DFT results

PET-OMat-S (machine-learned potential) run on half-Heusler VFeSb, ε_[001] = +1%, uniaxial finished: average lattice thermal conductivity at room temperature = 17.90 W/m·K, in-plane (⊥ c) lattice thermal conductivity at room temperature = 18.25 W/m·K, lattice contribution to the c-axis thermal conductivity at room temperature = 17.19 W/m·K, average lattice thermal conductivity of the isotopically pure crystal at room temperature = 18.02 W/m·K [measured: unstrained VFeSb (F-43m): thermal conductivity 13 W/(m K) (300 K); unstrained VFeSb (half-Heusler, F-43m): thermal conductivity 13 W/(m K) (298 K)]
DFT (PBEsol) run on magnesium telluride (MgTe) in F-43m finished: average lattice thermal conductivity at room temperature = 11.04 W/m·K, average lattice thermal conductivity of the isotopically pure crystal at room temperature = 11.39 W/m·K